Computed values

tetragonal Sc₅IrIn₄ [P4/mmm, no. 123], +0.5% equibiaxial strain in (001); DFT-PBEsol; 589 nm reflectivity: 54.06 %; RI at 589 nm: 3.149; extinction coefficient k at 589 nm: 3.194; RI at 193 nm: 0.779; extinction coefficient k at 193 nm: 2.295
cubic Mg₆GeO₈ [Fm3̄m, no. 225]; DFT-r2SCAN; m_e*: 0.38 m_0
hexagonal Ba₂TlPCl₂ [P6̄m2, no. 187], (0001) biaxial strain, ε_∥ = +4.5%, ε_⊥ = 0; DFT-r2SCAN (remark: doubtful); harmonic average of the effective mass of holes over crystal directions: 5.659 m_0
tetragonal TiCo₄Ge₃ [I4/mmm, no. 139], pressurized to 9 GPa; mBEEF; N(E) within ~0.2 eV of E_F: 0.250 states/eV per atom; spin polarisation in the vicinity of the Fermi level: 74.78 %; largest local magnetic moment (spin contribution): 1.019 μ_B
orthorhombic tridymite (SiO₂) [C222₁, no. 20], ε_[100] = +2%, uniaxial; MS-B86bl; computed smallest valence-to-conduction band gap at the same k-point: 6.222 eV [measured: unstrained SiO2 (P42/mnm): optical gap = 8.75 eV (single crystal, 290 K, optical absorption threshold)]
ε-TeI₄, +2.4% equibiaxial strain in (001); r²SCAN+D3(BJ); atomic volume: 44.1 Å^3/atom
rhombohedral BaFeSb₂O₆ [R3, no. 146]; HSE12s; computed band-gap energy: 1.28 eV
ilmenite-type MgSiO₃, +1.5% equibiaxial strain in (112̄0); HSE06+BSE; 589 nm reflectivity: 8.102 %; RI at 589 nm: 1.796; RI at 193 nm: 2.101; extinction coefficient k at 193 nm: 0.000 [measured: unstrained MgSiO3 (clinoenstatite): refractive index = 1.66 (at 589 nm, single value)]
rhombohedral CaPS₃ [R3̄, no. 148]; PET-OMAD-S (machine-learned potential) (remark: doubtful: it includes the strain energy of another functional's geometry); formation enthalpy: -1.06 eV/atom
orthorhombic Ti₁₅Al₆Bi₂As [Fmmm, no. 69], constrained to the Ti₁₅In₆Bi₂As lattice; DFT-r2SCAN; mean nearest-neighbour (NN) spacing: 2.861 Å; mean distance d_avg of the 12 nearest atoms from the Al site: 2.910 Å
Mo15Sn2Se19 [R-3c], -3% biaxial strain in the (0001) plane; PET-MAD-S 1.6 (machine-learned potential); elastic strain energy: 6.331 meV per atom; mean in-plane stress σ_∥ (positive = tensile): -1.577 GPa
NiCo2Pd [P3m1]; PET-OMat-S (machine-learned potential) (remark: without LO-TO splitting); maximum zone-center phonon frequency (no LO-TO splitting): 289 cm⁻¹
orthorhombic Ni₃B₂ [Imma, no. 74]; DFT-PBEsol; atomic volume: 9.1 Å^3/atom
SrCa3Pt2Pd [R3m], R3m order with 25% unlike pairs; DFT-r2SCAN; theoretical density: 6.681 g/cm^3; mean nearest-neighbour (NN) spacing: 2.988 Å; a-axis length: 4.975 Å; cell parameter along the c axis: 49.02 Å
C8H12P4 [P-1], at 1.5 GPa; B1WC; computed band-gap energy: 2.89 eV
defect chalcopyrite CdAl₂Se₄ [I4̄, no. 82]; DFT-r2SCAN; theoretical density: 4.392 g/cm^3; mean nearest-neighbour (NN) spacing: 2.436 Å; a-axis length: 5.821 Å; cell parameter along the c axis: 10.76 Å; mean distance d_avg of the 3 nearest atoms from the Se site: 2.486 Å [measured: density = 4.54 g/cm³ (defect chalcopyrite), a = 5.735 Å (tetragonal, chalcopyrite type)]